Ga6AlP2As5 [Cm] was studied in MS2 (remark: doubtful: it includes the strain energy of another functional's geometry), where its formation energy from the elements equals -0.39 eV atom⁻¹. Within GFN1-xTB (tight binding), Sn3PbGe4Si4 [Cm] (under uniaxial strain of +1% in the [010] direction) is found to have a strain energy per atom of 0.627 meV atom⁻¹ and a uniaxial tensile stress (negative in compression) of 0.670 GPa. Al3As2Sb [P3m1] was studied in MACE-MPA-0 (machine-learned potential), where its bulk modulus B0 equals 67 GPa. tin diiodide [Pnma] was studied in r²SCAN+rVV10, where its calculated lowest direct band-gap energy E_dir equals 2.177 eV. In the lab, SnI2 (layered 2H-PbI2 type (1T) monolayer, P-3m1) shows a band gap of 2.94 eV (monolayer, film, scanning tunnelling spectroscopy). Within PBE+D3(BJ), Sb2SSeI2 [P2_1/m] is found to have a formation energy from the elements of -0.51 eV atom⁻¹. Si2CGe [I-42d] (+1% biaxial strain in the (001) plane) was studied in r²SCAN, where its a equals 5.021 angstrom, its lattice constant c equals 9.570 angstrom, its crystal density equals 3.877 g/cc, its average nearest-neighbor distance ⟨dNN⟩ equals 2.058 angstrom, its shortest center-to-vertex distance in the C coordination polyhedron equals 1.956 angstrom and its largest C–ligand distance in the first coordination shell equals 1.956 angstrom. WMo2 [Fmmm] (under biaxial strain of +1.5% in the (001) plane, other dimensions fixed) was studied in SevenNet-l3i5 (machine-learned potential) (remark: without LO-TO splitting), where its maximum zone-center phonon frequency (no LO-TO splitting) equals 208 cm^-1. TiNiSi2 [P4/mmm] (under uniaxial strain of +0.8% in the [001] direction) was studied in DFT-LDA, where its average DOS within approximately ±0.2 eV of the Fermi level equals 0.472 states/eV per atom, its avg. Fermi velocity vF equals 4.311 10⁵ m/s, its strain energy per atom equals 0.535 meV atom⁻¹ and its uniaxial tensile stress (negative in compression) equals 1.671 GPa. Within GGA-PBE, CuPt-ordered InGaSb2 [R3m] is found to have an energy difference ΔE with respect to the P3m1 phase of -11.50 meV atom⁻¹. Within rVV10, hexagonal GST-147 (biaxially strained by +1% in the (0001) plane) is found to have a lattice strain perpendicular to the (0001) planes of -1.063 %. SnSiO4 [C2] was studied in HSE, where its calculated lowest direct band-gap energy E_dir equals 4.880 eV. SrPbZr2O6 [I-42m] (+2% uniaxial strain along [100]) was studied in GGA-PBEsol, where its conduction-band effective mass equals 0.47 m_e.